Simulation summary

mBJ gives zinc-blende AlAs (space group F-43m) a theoretical lowest direct band-gap energy E_dir of 2.907 eV. Experiment gives it a smallest direct gap of 3.02 eV (298 K, at zone centre).
BLYP gives WP (space group I4_1md) (remark: without LO-TO splitting) an ω_max(Γ) of 423 cm-1.
DFT-r2SCAN predicts that Be (space group P63/mmc) (+1.5% biaxial strain in the (10-10) plane) has a V/N of 8 Å3/atom. When unstrained Be (P63/mmc) is measured, the volume is 8.11 Å³/atom (diffraction).
PW91 gives Pt3Zr (space group P6_3/mmc) a ΔHf of -1.0 eV atom⁻¹.
DFT-PBEsol gives Mg2CaSb2 (space group P-3m1) an orientation-averaged phonon thermal conductivity at 300 K of 4.928 W/m·K, a lattice thermal conductivity κ⊥ (normal to c) at 300 K of 4.933 W/m·K, a lattice thermal conductivity in the c direction at 300 K of 4.920 W/m·K and a κl,avg (300 K, no isotope scattering) of 4.983 W/m·K. Experimentally, it has a thermal conductivity of 4.55 W/(m K) (polycrystal, 295 K, laser flash).
DFT-PBEsol predicts that ZrN (space group Fm-3m) (at the lattice parameters of ZrC) (remark: without LO-TO splitting) has an ω_max(Γ) of 427 cm-1.
PBE+D3(BJ) predicts that ZnSiN2 (space group P3m1) (+1% biaxial strain in the (0001) plane) has an effective mass of electrons of 0.27 m₀.
revTPSS gives AgCs2AsBr6 (space group Fm-3m) a V/N of 33 Å3/atom.
DFT-PBEsol gives rutile MgF2 (space group P42/mnm) (-2% uniaxial strain along [001]) a frequency of the lowest Γ-point optical mode (negative values denote imaginary frequencies) of 76.38 cm-1, an orientation-averaged phonon thermal conductivity at 300 K of 21.14 W/m·K, a lattice thermal conductivity κ⊥ (normal to c) at 300 K of 17.03 W/m·K, a lattice thermal conductivity in the c direction at 300 K of 29.37 W/m·K and a κl,avg (300 K, no isotope scattering) of 21.43 W/m·K. As measured, unstrained MgF2 (P42/mnm) has a thermal conductivity of 14.7 W/(m K) (polycrystal, hot-pressed), a thermal conductivity of 21 W/(m K) (single crystal, in the basal plane) and a thermal conductivity of 30 W/(m K) (single crystal, along c).
PET-OMAD-S (machine-learned potential) gives BAl2As3 (space group P3m1) a ΔHf of -0.1 eV atom⁻¹.
PET-MAD-S 1.6 (machine-learned potential) predicts that TiSiC2 (space group P3m1) has a B0 of 189 GPa.
DFT (LDA) gives ordered Cd0.5Zn0.5S (space group P-4m2) a hole effective mass (harmonic mean over directions) of 0.285 m₀.
PET-OMAD-S (machine-learned potential) gives cubic RuSe2 (P = 3 GPa) a G_Hill of 105.8 GPa, a Young's modulus E in the Hill approximation of 260.5 GPa, an elastic constant C11 of 339.3 GPa, an elastic constant C12 of 71.93 GPa, an elastic constant C44 of 90.50 GPa and a Poisson's ratio (Voigt–Reuss–Hill average) of 0.230.
DFT-PBEsol gives TaVMoP3 (space group P3m1) a V/N of 14 Å3/atom.
GW (G0W0 from PBE) gives BAs (space group F-43m) (at the lattice parameters of BP) a theoretical lowest direct band-gap energy E_dir of 4.389 eV. When unstrained BAs (zinc blende, F-43m) is measured, the smallest direct gap is 4.12 eV (300 K, spectroscopic ellipsometry).
DFT-PBEsol gives antifluorite Na2Se (space group Fm-3m) (+1% biaxial strain in the (111) plane, other dimensions held) an energy difference ΔE with respect to the unstrained lattice of 0.807 meV atom⁻¹ and a mean in-plane stress σ∥ (positive = tensile) of 0.584 GPa.
RPBE gives AlGa2NP2 (space group Imm2) a hole effective mass (harmonic mean over directions) of 0.248 m₀.
EAM (force field) predicts that PtMo2Ta (space group P4_2/mmc) has a frequency of the lowest Γ-point optical mode (negative values denote imaginary frequencies) of 87.34 cm-1.
PET-OMAD-S (machine-learned potential) gives akimotoite (MgSiO3) (space group R-3) (P = 9 GPa) a B0 of 238 GPa. Experiment gives MgSiO3 (ilmenite, R-3) at ambient pressure a bulk modulus of 212 GPa (adiabatic).
DFT-PBEsol gives cristobalite-like BPO4 (+0.5% equibiaxial strain in (001)) an elastic constant C33 of 156.0 GPa, an elastic constant C44 of 60.70 GPa, an energy difference ΔE with respect to the unstrained lattice of 0.078 meV atom⁻¹, a mean in-plane stress σ∥ (positive = tensile) of 0.409 GPa, a Poisson's ratio (Voigt–Reuss–Hill average) of 0.107 and a polycrystalline longitudinal sound velocity of 7.027 km/s.
DFT-PBEsol gives HgCd2Ca3 (space group P-3m1) a polycrystalline longitudinal sound velocity of 3.454 km/s, a polycrystalline shear wave velocity of 1.990 km/s and a Debye temperature ΘD from the average sound velocity of 221.1 K.
DFT (LDA) gives ZnMgSSe (space group P3m1) (-0.5% equibiaxial strain in (0001)) a theoretical lowest direct band-gap energy E_dir of 1.638 eV.
DFT-PBEsol predicts that fcc Ca (space group Fm-3m) (at 3 GPa) has a B0 of 26 GPa. As measured, Ca (fcc, Fm-3m) at ambient pressure has a bulk modulus of 17 GPa.
DFT-r2SCAN predicts that CdSe (space group P6_3/mmc) has a theoretical E_gap of 0.5 eV. Experimentally, CdSe (hexagonal (α)) has a band gap of 1.7 eV (direct).